Computed values

At the BLYP level, scheelite-type KIO4 shows a calculated bandgap of 2.22 eV.

According to PBE0, Tl2O in R-3m has a calculated bandgap of 1.67 eV.

According to G0W0 from HSE06 with spin-orbit coupling, wolframite-type FeWO4 (on the r2SCAN+U structure) has a calculated bandgap of 2.21 eV.

At the HSE level, chalcopyrite ZnSnAs2 (on the r2SCAN+rVV10 structure) shows a calculated bandgap of 0.74 eV. In experiments on it, the band gap is 0.7 eV.

At the PBE0 level, A15 V3Sn shows a calculated bandgap of 0.69 eV. As measured, V3Sn (Pm-3n) has a band gap of 0 eV (a metal, no gap).

According to HSE06, corrected for spin-orbit coupling, FeSb2O4 in P42/mbc has a calculated bandgap of 2.04 eV.

According to LC-ωPBE, K4Ge(P2S6)2 in C2/c (on the r2SCAN+rVV10 structure) has a calculated bandgap of 8.16 eV. Experiment gives K4Ge(P2S6)2 (monoclinic) a band gap of 3.0 eV (single crystal).

According to r2SCANh, CsCuS6 in P-1, triclinic has a calculated bandgap of 1.88 eV. As measured, it has a band gap of 2.2 eV.